1. Zr4Ru (#2): PBEsol calculated E_gap 0.00 eV
2. Ge2STe (#11), (110) surface, 6.6 Å thick film: HSEsol+SOC calculated E_gap 1.62 eV
3. HfTaN2 (#164): HSE06 calculated E_gap 0.00 eV
4. TiSn2S6 (P-31m), sheet, 2 layers: LDA calculated E_gap 0.31 eV
5. Au6Ag5In, (001) film, about 12 Å thick ({110} on the underlying tetragonal axes): r²SCAN calculated E_gap 0.00 eV
6. TiRhCu (#107), (110) surface, 6.7 Å thick film: HSE03 calculated E_gap 0.00 eV
7. KAgF6 (#166), (11-20) surface, 3.8 Å thick film: GW (G0W0@r²SCAN) calculated E_gap 6.92 eV
8. MgCu2SiTe4 (#31): PBEsol calculated E_gap 0.74 eV
9. PtSe2 (#166), 2D form, 2L: HSE12s calculated E_gap 1.36 eV [experimental value: PtSe2 (layered 1T, P-3m1): band gap = 1.8 eV (monolayer, scanning tunneling spectroscopy)]
10. SrP3 (#12): LDA calculated E_gap 0.00 eV
11. CeRu4Sn6 (#121), (001) surface, 4.9 Å thick film: r²SCAN calculated E_gap 0.00 eV
12. HfZrAg2, thin film exposing the (110) face, ~7 Å thick, outermost Zr replaced by Nb: HSE06 calculated E_gap 0.00 eV
13. Co3CuAl4 (P4/mmm): HSE06 calculated E_gap 0.00 eV
14. hexagonal ZrO, (10-11) surface, 5.2 Å thick film: HSE06 calculated E_gap 0.00 eV
15. SrYSe2F (#129): HSE06 calculated E_gap 0.78 eV
16. Pb2CdI6 (P-31m), sheet, 1 layer: HSE06+D3 calculated E_gap 3.38 eV